ordered Cd0.5Hg0.25Zn0.25S in P3m1, no. 156, -0.8% biaxial strain in the (0001) plane / Stillinger-Weber (force field) / V/N: 23.3 Å^3/atom
ordered Ga0.5Al0.5P in R3m, no. 160, -0.75% biaxial strain in the (11-20) plane / DFT (PBEsol) / V/N: 20.1 Å^3/atom
HfSiGe2 in P-4m2, no. 115 / r2SCAN meta-GGA / V/N: 24.7 Å^3/atom
K2ZnZrS4 in F-43m, no. 216 / DFT (PBE) / V/N: 38.5 Å^3/atom
SnSi2Ge3 in Cc, -1.5% biaxial strain in the (001) plane / PET-MAD-S 1.6 (machine-learned potential) / V/N: 23.0 Å^3/atom
CdZn6Se2Te5 in R3m, no. 160 / Stillinger-Weber (force field) / V/N: 27.4 Å^3/atom
ReB2 (rhenium diboride) in Pmmn, no. 59 / r2SCAN meta-GGA / V/N: 9.2 Å^3/atom; vs measured: ReB2 (P63/mmc): volume 9.08 Å³/atom (diffraction)
ordered Hg0.5Cd0.5Te in R3m, no. 160 / Stillinger-Weber (force field) / V/N: 33.8 Å^3/atom
InGaAlP3 in P3m1, no. 156, +1% biaxial strain in the (10-10) plane / DFT (PBE) / V/N: 23.1 Å^3/atom
LaScTaNbO8 in P2, no. 3 / r2SCAN meta-GGA / V/N: 12.8 Å^3/atom
CoNi3Al4 in R3, no. 146 / MACE-MPA-0 (machine-learned potential) / V/N: 12.2 Å^3/atom
Ga2Al3P2As3 in R3m / GFN1-xTB (tight binding) / V/N: 22.2 Å^3/atom
AgAuSn in I4/mmm, -3% uniaxial strain along [110] / DFT (PBEsol) / V/N: 19.6 Å^3/atom
HfNiSi in F-43m, +2.25% uniaxial strain along [001] / SCAN / V/N: 15.8 Å^3/atom
HfTiO4 in P21/c / SevenNet-l3i5 (machine-learned potential) / V/N: 11.7 Å^3/atom
ordered Sn0.5Ge0.5 in F-43m, no. 216 / DFT-LDA / V/N: 28.1 Å^3/atom
InGa3P4 in Cm, +3.6% biaxial strain in the (100) plane / DFT (PBEsol) / V/N: 22.5 Å^3/atom
CuAlTi2O6 in R3, no. 146, -2.25% biaxial strain in the (0001) plane / r2SCAN meta-GGA / V/N: 9.5 Å^3/atom
ordered Mg0.5Zn0.5Te in P-4m2, no. 115, +0.8% biaxial strain in the (110) plane / PET-OMAD-S (machine-learned potential) / V/N: 30.8 Å^3/atom
Bi (bismuth) in P4/nmm, no. 129 / CHGNet 0.3.0 (machine-learned potential) (remark: doubtful) / V/N: 35.3 Å^3/atom; vs measured: Bi (R-3m): volume 35.07 Å³/atom (78 K, diffraction)
Fe9Ga2Ge in I4/mmm, no. 139 / DFT (PBE) / V/N: 12.0 Å^3/atom
Ga3AlO6 in Cm / PET-MAD-S 1.6+D3(BJ) (machine-learned potential) / V/N: 10.1 Å^3/atom
GeSn2 in P-3m1, at 3 GPa / r2SCAN meta-GGA / V/N: 29.4 Å^3/atom
Cu2In2Bi in P3m1, no. 156 / DFT (PBE) / V/N: 22.1 Å^3/atom